Calculated properties

## sodium tetraiodoindate, 2D form
RPBE results
theoretical band gap: 1.57 eV

## Si3C (space group R3m), at 5 GPa
GFN1-xTB (tight binding) results
remark: doubtful: it relaxed to a cell whose proportions differ from the given one's by over 8%
density of states within about 0.2 eV of the Fermi level: 0.141 states/eV per atom

## HfTiNb2N4 (space group P2/m)
PET-OMat-S (machine-learned potential) results
energy of formation: -1.38 eV per atom

## Mn3FePd3Ni (space group Imm2), +1.5% uniaxial strain along [100]
DFT (PBE) results
remark: not the ground state
density of states within about 0.2 eV of the Fermi level: 0.774 states/eV per atom
spin polarisation near the Fermi level: -64.96 %
largest spin moment on one atom: 3.751 μB

## sodium hydride (space group Fm-3m), +2% biaxial strain in the (001) plane
DFT (PBE) results
energy relative to the unstrained cell: 1.565 meV/atom
mean in-plane stress, positive in tension: 0.883 GPa

## IrPdNi2Si4 (space group Pm)
DFT (PBEsol) results
density of states within about 0.2 eV of the Fermi level: 0.278 states/eV per atom

## Li3BIn (space group Pm-3m)
MACE-MPA-0 (machine-learned potential) results
bulk modulus: 29 GPa

## rock-salt AgCl (space group Fm-3m), -3% biaxial strain in the (110) plane
DFT (PBE) results
energy relative to the unstrained cell: 4.515 meV/atom
mean in-plane stress, positive in tension: -0.981 GPa

## NbV (space group Pm-3m)
MACE-MPA-0 (machine-learned potential) results
volume: 15.7 Å³ per atom

## WCrO6 (space group P4/mmm), -2% biaxial strain in the (001) plane
MACE-MPA-0 (machine-learned potential) results
volume: 13.1 Å³ per atom

## Ba2ZrTiO6 (space group P4mm), -1% biaxial strain in the (110) plane
DFT (PBEsol) results
strain normal to the (110) plane: 0.657 %

## AuAsP2S7 (space group C2)
DFT (PBEsol) results
mean distance from the S site to its first shell of neighbours: 2.078 Å

## hcp Y (space group P63/mmc), at 1.5 GPa
DFT (PBEsol) results
change in volume: -3.359 %

## Cu3PS4 (space group Pmn21), +4.5% shear strain between [100] and [001]
DFT (PBEsol) results
mean distance to the nearest neighbour: 2.152 Å
shortest distance from Cu to its first shell of neighbours: 2.241 Å
longest distance from Cu to its first shell of neighbours: 2.298 Å

## Ni2TlSe2 (space group I4/mmm)
DFT (PBE) results
energy of formation: -0.27 eV per atom

## iridium ditelluride (space group P-3m1)
r2SCAN+rVV10 results
volume: 24.5 Å³ per atom
lab value: IrTe2 (C2): volume = 23.77 Å³/atom (100 K, diffraction)